DFT results

Hf2Pb3C3Sn2 in R3m by LDA => density 10.23 g/cm³, mean distance to the nearest neighbour 2.378 Å, lattice constant a 3.453 Å, lattice constant c 59.06 Å, mean distance from the Hf site to its first shell of neighbours 2.999 Å
Fe2MnSi in R-3m by PBE (remark: doubtful) => lattice constant a 3.950 Å, lattice constant c 9.697 Å, density 7.404 g/cm³, mean distance to the nearest neighbour 2.402 Å, shortest distance from Mn to its first shell of neighbours 2.399 Å, longest distance from Mn to its first shell of neighbours 2.428 Å
PZT 50/50 in P4mm, -3.6% (110) biaxial strain, out-of-plane dimension fixed by PET-MAD-S 1.6+D3(BJ) (machine-learned potential) => energy relative to the unstrained cell 33.97 meV/atom, mean in-plane stress, positive in tension -12.70 GPa
cubic strontium titanium oxide in Pm-3m by PBEsol => lattice constant a 3.892 Å, density 5.166 g/cm³, mean distance to the nearest neighbour 2.107 Å; vs experiment: a = 3.905 Å (cubic perovskite, bulk), density = 5.13 g/cm³ (specific gravity)
NaSb2 in C2/m by r2SCAN => formation energy -0.26 eV/atom
zinc-blende zirconium monocarbide by r2SCAN+rVV10 => bulk modulus 154 GPa; vs experiment: ZrC (Fm-3m): bulk modulus = 206 GPa (298 K)
ordered Ga1.5Al0.5O3 in Cm, uniaxial strain ∥ [010]: +2% by PET-MAD-S 1.6 (machine-learned potential) => energy relative to the unstrained cell 3.374 meV/atom, uniaxial stress, positive in tension 5.316 GPa
AlGa4InN6 in P3m1, uniaxial strain ∥ [0001]: -2% by MS2 => mean electron effective mass 0.16 m_e
zinc germanium nitride in R3m, +0.75% [11-20]/[1-100] shear strain by PBE => mean distance to the nearest neighbour 1.891 Å, shortest distance from Zn to its first shell of neighbours 1.984 Å, longest distance from Zn to its first shell of neighbours 2.120 Å
In2Ag9Au in Cmmm, uniaxial strain ∥ [100]: +1.6% by optB88-vdW => density of states within about 0.4 eV of the Fermi level 0.299 states/eV per atom, uniaxial stress, positive in tension 1.428 GPa
Ti3Sr2BaO9 in P-3m1 by PBEsol => mean electron effective mass 0.55 m_e
AlGaSc2O6 in P-6m2 by PBEsol => elastic constant C13 144.4 GPa, elastic constant C33 296.1 GPa, elastic constant C44 118.2 GPa, Poisson's ratio (Hill average) 0.296, longitudinal speed of sound in a polycrystal 8.624 km/s, transverse speed of sound in a polycrystal 4.642 km/s
Ni3Pd2PtSi3 in Pm by MACE-MPA-0 (machine-learned potential) (remark: without LO-TO splitting) => highest zone-center phonon frequency 403 cm-1
TiSc2SrO6 in R32 by rigid-ion Morse (force field) (remark: without LO-TO splitting) => highest zone-center phonon frequency 839 cm-1
SnZrMg2O6 in Fm-3m by PBEsol (remark: without LO-TO splitting) => highest zone-center phonon frequency 902 cm-1
rock-salt AlSb in Fm-3m by optB88-vdW => volume 24.8 Å³/atom; vs experiment: AlSb (F-43m): volume = 28.86 Å³/atom (diffraction)
Si6CGe5 in P3m1, 4 GPa by PBE => volume 19.3 Å³/atom
marcasite-type iron diselenide by HSE06 => theoretical smallest direct gap 2.090 eV
double perovskite barium ferromolybdate, uniaxial strain ∥ [111]: +1.5% by PET-OMat-S (machine-learned potential) => volume 14.1 Å³/atom; vs experiment: unstrained Ba2FeMoO6 (Fm-3m): volume = 13.13 Å³/atom (diffraction)
NaPdGa6 in P4/mmm by MACE-MPA-0 (machine-learned potential) (remark: without LO-TO splitting) => highest zone-center phonon frequency 208 cm-1
NbCr3Li2O8 in R-3m, in the Li2Ti3NbO8 lattice by revPBE => net magnetic moment 0.64 μB/atom
TaWSTe3 in P3m1, 4 GPa by rev-vdW-DF2 => change in volume -7.667 %
Sr2Cs2BrCl5 in I4/mmm by PBEsol => formation energy -2.29 eV/atom
EuLaO3 in P3m1 by MACE-MPA-0 (machine-learned potential) => formation energy -3.22 eV/atom